First-principles data

Task: estimate the HSE06 result for orthorhombic AlBiSe in Pnma (on the lattice of AlBiTe).
Answer: theoretical smallest direct gap 1.709 eV and median energy of the optical transitions 4.269 eV

Task: estimate the r2SCAN result for Ba2ZrO2Se2 in I4/mmm (on the lattice of Sr2ZrO2Se2).
Answer: theoretical smallest direct gap 1.817 eV

Q: What does DD-RSH-CAM give for C7H7NO2S4 in P21/c (at 2 GPa)?
A: The theoretical smallest direct gap is 3.116 eV.

Task: estimate the HSE06 result for Cd2As2O7 in P-1 (on the lattice of Mg2As2O7).
Answer: theoretical smallest direct gap 3.865 eV and median energy of the optical transitions 11.59 eV

Task: estimate the LDA result for trigonal Hf2Sn3S4Se6 in P3m1.
Answer: theoretical smallest direct gap 0.927 eV

Task: estimate the HSEsol result for rhombohedral C3H12GaN in R3m (at 4 GPa).
Answer: theoretical smallest direct gap 6.748 eV

Q: What does HSE06 give for orthorhombic Pb3SnSe3Te in Amm2?
A: The theoretical smallest direct gap is 0.208 eV.

Task: estimate the r2SCAN result for Nb2PbO6 in C2/c.
Answer: theoretical smallest direct gap 3.238 eV

Q: What does evGW@r2SCAN give for hexagonal CsRbLa2O4 in P-6m2?
A: The theoretical smallest direct gap is 5.293 eV.

Task: estimate the DD-r2SCANH result for monoclinic C14H8S2 in P21/c.
Answer: theoretical smallest direct gap 4.535 eV
In experiments on it, the optical gap is 3.25 eV (powder, absorption edge in diffuse reflectance).

Q: What does rSCAN give for YWN3 in C2/c (at 7.5 GPa)?
A: The theoretical smallest direct gap is 2.795 eV.

Q: What does optB88-vdW give for monoclinic Mg3Sn3Se2Te4 in C2/m (+2% uniaxial strain along [001]) (remark: doubtful: the gap is so narrow that the bands may be crossed or inverted)?
A: The theoretical smallest direct gap is 0.639 eV.